MgCu2-type SrAl2 (Fd-3m) / DFT (r2SCAN) / crystallographic density D_x 3.33 g/cm3 / decomposition energy ΔE_d (compound minus competing phases) 16 meV per atom / cohesive energy 3.28 eV/atom / electronic DOS g(E_F) 0.44 per eV per atom [measured: SrAl2 (orthorhombic, Imma): density = 3.12 g/cm³]
MgZn4Al10O20 (R3m) / DFT (r2SCAN) / modulus of rigidity (G) 104 GPa / tensile modulus 268 GPa
IrIn31Sb32 (Cm) / RPBE (remark: relaxed again to a volume 9% larger than its try's) / RPBE ΔE_ads(*H) -0.58 eV / DFT-RPBE CO adsorption energy -1.71 eV / RPBE adsorption energy of H relative to that of CO 1.13 eV
VO2 (P63/mmc) / r²SCAN+rVV10 / volume 10.2 A^3/atom [measured: VO2 (P21/c): volume = 9.79 Å³/atom (diffraction)]